{"compound": "EuAl2Ga2", "space_group": "I4/mmm", "experiment": "saturation moment per atom = 1.4 μB (tetragonal ordered BaAl4-type, Al on 4d and Ga on 4e, single crystal, 1.8 K, magnetisation isotherms up to 7 T)", "method": "DFT (PBE)", "net magnetic moment [μB per atom]": 1.40}
{"compound": "CoCu3", "space_group": "#221", "system": "(111) surface, 8.2 Å slab", "method": "DFT (PBEsol)", "net magnetic moment [μB per atom]": 0.33}
{"compound": "metallic silver (Ag)", "system": "film, in (0001) orientation,, thickness of about 7 Å, with substitution of the outermost Ag by Ni", "method": "DFT (PBE)", "net magnetic moment [μB per atom]": 0.44}
{"compound": "Mn2SbPSe6", "space_group": "#146", "system": "nanosheet, 1-layer slab", "method": "rVV10", "net magnetic moment [μB per atom]": 0.80}
{"compound": "CoFe", "space_group": "#67", "system": "(010) surface, 7.9 Å slab", "method": "PW91", "net magnetic moment [μB per atom]": 2.18}
{"compound": "RhCo", "space_group": "#187", "system": "(11-20) surface, 6.5 Å slab", "method": "DFT (PBEsol)", "net magnetic moment [μB per atom]": 1.30}
{"compound": "Fe2Ni", "system": "(10-10) film, about 10 Å thick ({211} on the underlying cubic axes), with Ru for the outermost Fe", "method": "RPBE", "net magnetic moment [μB per atom]": 1.49}
{"compound": "FeCo2Ni3Pd2", "space_group": "#6", "method": "DFT (PBEsol)", "net magnetic moment [μB per atom]": 1.10}
{"compound": "Fe2CoPd", "space_group": "P4/mmm", "system": "(110) surface, 7.6 Å film", "method": "DFT (PBEsol)", "net magnetic moment [μB per atom]": 1.96}
{"compound": "FeCoPd", "space_group": "#107", "method": "DFT (PBEsol)", "net magnetic moment [μB per atom]": 1.63}
{"compound": "CeCu2Ge2", "space_group": "#139", "system": "(100) surface, 4.1 Å slab", "method": "DFT (PBEsol)", "net magnetic moment [μB per atom]": 0.16}
{"compound": "KMnS2", "space_group": "C2/c", "method": "RPBE+U", "net magnetic moment [μB per atom]": 1.00}
{"compound": "α-elemental iron", "system": "(110) surface, 11.9 Å slab", "method": "DFT (PBEsol)", "net magnetic moment [μB per atom]": 2.26}
{"compound": "MnFeNi", "space_group": "#107", "system": "(110) surface, 3.4 Å slab", "method": "r2SCAN+rVV10", "net magnetic moment [μB per atom]": 2.59}
{"compound": "CeCu2SiGe", "space_group": "#107", "system": "(100) surface, 4.1 Å slab", "method": "DFT (PBEsol)", "net magnetic moment [μB per atom]": 0.17}
{"compound": "titanium trialuminide (TiAl3)", "system": "film, in (100) orientation,, thickness of about 10 Å, with substitution of the outermost Al by Co", "method": "DFT (PBE)", "net magnetic moment [μB per atom]": 0.02}
{"compound": "FeCo2", "space_group": "P-3m1", "system": "(0001) surface, 18.5 Å film", "method": "rSCAN", "net magnetic moment [μB per atom]": 2.15}
{"compound": "praseodymium (Pr)", "space_group": "#194", "method": "DFT-LDA", "net magnetic moment [μB per atom]": 1.82}
{"compound": "B2 CoTi", "space_group": "#221", "system": "(110) surface, 10.5 Å slab", "method": "DFT (r2SCAN)", "remark": "doubtful", "net magnetic moment [μB per atom]": 0.22}
{"compound": "Fe3Co3NiPd2", "space_group": "#157", "method": "DFT (PBE)", "net magnetic moment [μB per atom]": 1.58}
{"compound": "Ni", "space_group": "Fm-3m", "experiment": "saturation moment per atom = 0.61 μB (fcc, 298 K)", "method": "vdW-DF-cx", "net magnetic moment [μB per atom]": 0.63}
{"compound": "BiSbScFeO6", "space_group": "#146", "method": "DFT-LDA", "net magnetic moment [μB per atom]": 0.50}
{"compound": "CrMnTe2", "space_group": "#160", "method": "DFT-LDA", "net magnetic moment [μB per atom]": 2.22}
{"compound": "L11 NiCu", "system": "(11-20) surface, 6.2 Å slab", "method": "RPBE", "remark": "doubtful", "net magnetic moment [μB per atom]": 0.20}